Compound; Symmetry; System; experiment; Theory; Remark; Highest Γ-point phonon frequency [cm-1]
Zr8Mo4CN3; P-3m1; -; -; GGA-PBEsol; without LO-TO splitting; 552
Ga₂PAs; P3m1; +4.5% [112̄0]/[11̄00] shear strain; -; GGA-PBEsol; without LO-TO splitting; 350
WMoTe4; Pmma; +1% uniaxial strain along [001]; -; rVV10; without LO-TO splitting; 264
PbSiAs2; R3m; -0.75% biaxial strain in the (0001) plane; -; MACE-MPA-0+D3(BJ) (machine-learned potential); without LO-TO splitting; 373
trigonal Te; P3121; +1.2% uniaxial strain along [1-100]; unstrained Te (crystalline tellurium (helical chains), P3121): highest zone-centre phonon = 144 cm⁻¹ (Raman spectroscopy); MACE-MPA-0+D3(BJ) (machine-learned potential); "doubtful: it relaxed to a cell whose proportions differ from the given one's by over 8%; without LO-TO splitting"; 97
Sc2O3; R-3c; -2% uniaxial strain along [0001]; unstrained Sc2O3 (Ia-3): highest zone-centre phonon = 669 cm⁻¹ (powder, Raman); GGA-PBEsol; without LO-TO splitting; 642
InGaSb₂; P3m1; -; -; GGA-PBEsol; without LO-TO splitting; 207
CaOsS3; Pnma; -; -; MACE-MPA-0 (machine-learned potential); without LO-TO splitting; 373
W2MoVS8; Pmm2; -; -; GFN1-xTB (tight binding); without LO-TO splitting; 435
ScAlO₃; R3c; -; -; GGA-PBEsol; without LO-TO splitting; 697
Ni₇AuIn₄; P2/m; -; -; SevenNet-l3i5 (machine-learned potential); without LO-TO splitting; 224
HgZnS₂; R3m; at 6 GPa; -; GGA-PBE; without LO-TO splitting; 347
ScYN₂; P4/mmm; -; -; MACE-MPA-0 (machine-learned potential); without LO-TO splitting; 518
CaIn2Si2; P4mm; -; -; PET-OMat-S (machine-learned potential); without LO-TO splitting; 352
InAl₃O₆; R3; -; -; SevenNet-0 (machine-learned potential); without LO-TO splitting; 681
Pb2ZrTiO6; Amm2; -; -; MACE-MPA-0 (machine-learned potential); without LO-TO splitting; 786
TiSn₃S₄Te₄; R3m; -; -; PET-OMat-S (machine-learned potential); without LO-TO splitting; 326
tetragonal ZrOS; P4/nmm; -2% uniaxial strain parallel to [110]; -; GGA-PBE; without LO-TO splitting; 579
NaLi₃H₄; Pmmm; -; -; SevenNet-0+D3(BJ) (machine-learned potential); without LO-TO splitting; 1212
zinc-blende InP; F-43m; -0.75% uniaxial strain along [110]; unstrained InP (zinc blende, F-43m): highest zone-centre phonon = 302 cm⁻¹ (confocal micro-Raman); Vashishta (force field); without LO-TO splitting; 323
Ge₅Si₃; P3m1; -; -; GFN1-xTB (tight binding); without LO-TO splitting; 430
Ag4GeSe2S2; P-421m; -; -; SevenNet-0 (machine-learned potential); without LO-TO splitting; 329
zinc-blende BP; F-43m; -; highest zone-centre phonon = 794 cm⁻¹ (zinc blende, 300 K, Raman scattering); GGA-PBE; without LO-TO splitting; 800
Cd₂SSe; R3m; +1% equibiaxial strain in (0001); -; GGA-PBEsol; without LO-TO splitting; 261